PBEsol predicts that monoclinic Tl2SnHg2Te4 (C2/m) (remark: without LO-TO splitting) has a highest optical phonon frequency at Γ of 130 cm-1.

HSE06+D3(BJ) predicts that triclinic PCl2Br (P1) (on the lattice of AsCl2Br) (remark: without LO-TO splitting) has a highest optical phonon frequency at Γ of 482 cm-1.

HSE06 gives TiCuIn (P63/mmc) (remark: without LO-TO splitting) a highest optical phonon frequency at Γ of 231 cm-1.

MACE-MPA-0 (machine-learned potential) predicts that tetragonal MgScZr (P4/nmm) (remark: without LO-TO splitting) has a highest optical phonon frequency at Γ of 215 cm-1.

optB88-vdW predicts that Ru2RhAl3 (Cmmm) (remark: without LO-TO splitting) has a highest optical phonon frequency at Γ of 328 cm-1.

r²SCAN gives monoclinic HfSn2PtS8 (C2/m) (+3% biaxial strain in the (100) plane) (remark: without LO-TO splitting) a highest optical phonon frequency at Γ of 337 cm-1.

PET-OMat-S (machine-learned potential) gives hexagonal SrPd2In (P63/mmc) (-1% uniaxial strain along [11-20]) (remark: without LO-TO splitting) a highest optical phonon frequency at Γ of 176 cm-1.

r²SCAN predicts that orthorhombic CdMnTe2 (Pmm2) (remark: not the ground state; without LO-TO splitting) has a highest optical phonon frequency at Γ of 196 cm-1.

PBEsol gives rhombohedral zirconium(IV) nitride (R-3m) (remark: without LO-TO splitting) a highest optical phonon frequency at Γ of 684 cm-1.

PBEsol gives tetragonal MnPdNi2 (P4/mmm) (remark: without LO-TO splitting) a highest optical phonon frequency at Γ of 273 cm-1.

rVV10 predicts that tetragonal Cu2CrS4 (P-42m) (+2% biaxial strain in the (001) plane, other dimensions held) (remark: without LO-TO splitting) has a highest optical phonon frequency at Γ of 445 cm-1.

PET-MAD-S 1.6 (machine-learned potential) gives orthorhombic V2Cu (Fmmm) (on the lattice of V2Pd) (remark: doubtful: it relaxed to a cell whose proportions differ from the given one's by over 8%; without LO-TO splitting) a highest optical phonon frequency at Γ of 260 cm-1.

r²SCAN predicts that orthorhombic MgCdSeS (Pmm2) (remark: without LO-TO splitting) has a highest optical phonon frequency at Γ of 276 cm-1.

EAM (force field) gives orthorhombic Pt4AgTiCu4 (Pmmm) (-4.5% biaxial strain in the (100) plane, other dimensions held) (remark: doubtful: it relaxed to a cell whose proportions differ from the given one's by over 8%; without LO-TO splitting) a highest optical phonon frequency at Γ of 301 cm-1.

r²SCAN gives L12 trinickel aluminide (remark: without LO-TO splitting) a highest optical phonon frequency at Γ of 345 cm-1.

PBEsol predicts that rhombohedral Sc4Au3In (R-3m) (at 3 GPa) (remark: without LO-TO splitting) has a highest optical phonon frequency at Γ of 232 cm-1.

r²SCAN gives Heusler LiRh2Si (remark: without LO-TO splitting) a highest optical phonon frequency at Γ of 494 cm-1.

PBEsol gives BaCu2O3 (Cmmm) (remark: without LO-TO splitting) a highest optical phonon frequency at Γ of 613 cm-1.

r²SCAN gives hexagonal InGaO3 (+1.6% biaxial strain in the (11-20) plane) (remark: without LO-TO splitting) a highest optical phonon frequency at Γ of 647 cm-1.

r²SCAN gives rhombohedral ZnHgTi2O6 (R3) (remark: without LO-TO splitting) a highest optical phonon frequency at Γ of 693 cm-1.

AM05 gives SrMgAgSn2 (I-4m2) (remark: without LO-TO splitting) a highest optical phonon frequency at Γ of 254 cm-1.

HSE06 predicts that Ag3CuCl4 (I-42m) (+3.6% biaxial strain in the (100) plane, other dimensions held) (remark: without LO-TO splitting) has a highest optical phonon frequency at Γ of 189 cm-1.

PBEsol gives wurtzite-derived Zn3MoN4 (-1% biaxial strain in the (001) plane) (remark: without LO-TO splitting) a highest optical phonon frequency at Γ of 843 cm-1.

r²SCAN predicts that defect chalcopyrite manganese gallium selenide (-1.2% biaxial strain in the (001) plane) (remark: without LO-TO splitting) has a highest optical phonon frequency at Γ of 251 cm-1. In experiments on unstrained MnGa2Se4 (I-4), the highest zone-centre phonon is 255.3 cm⁻¹ (single crystal, 295 K, polarised Raman).

r²SCAN predicts that BaSrAuAs (F-43m) (remark: without LO-TO splitting) has a highest optical phonon frequency at Γ of 109 cm-1.

PBEsol gives monoclinic Cd3ZnSe3Te (Cm) (remark: without LO-TO splitting) a highest optical phonon frequency at Γ of 197 cm-1.

r²SCAN predicts that alpha-quartz SiO2 (P3221) (at 4.5 GPa) (remark: without LO-TO splitting) has a highest optical phonon frequency at Γ of 1157 cm-1. When SiO2 (P3221) at ambient pressure is measured, the highest zone-centre phonon is 1157 cm⁻¹ (1.5 K, infrared reflectivity fit).

HSE06+D3 gives trigonal BiTeF (P3m1) (+1.6% uniaxial strain along [11-20], other dimensions held) (remark: doubtful: a control may not isolate what it is meant to, or may not be quite as described; without LO-TO splitting) a highest optical phonon frequency at Γ of 172 cm-1.

PBEsol gives Ca2NiPtGa (Imm2) (at 3 GPa) (remark: without LO-TO splitting) a highest optical phonon frequency at Γ of 246 cm-1.

SevenNet-l3i5 (machine-learned potential) predicts that monoclinic Tl3TeBr (C2/m) (+3% biaxial strain in the (100) plane, other dimensions held) (remark: without LO-TO splitting) has a highest optical phonon frequency at Γ of 84 cm-1.

PBEsol gives tetragonal Mg3GeTe4 (I-42m) (remark: without LO-TO splitting) a highest optical phonon frequency at Γ of 253 cm-1.

r²SCAN predicts that Ca6SnO8 (Fm-3m) (remark: without LO-TO splitting) has a highest optical phonon frequency at Γ of 541 cm-1.